ErIrSi (Pnma): calculated and measured properties

Volume: lab: 17.39 Å³/atom (diffraction); 17.38 Å³/atom (diffraction) | calculated: r²SCAN 17.44 Å³/atom